HInO2 (Pa-3): calculated and measured properties

Lattice constant a: measured: 5.315 Å (powder, X-ray diffraction) | calculated: DFT (PBEsol) 5.321 Å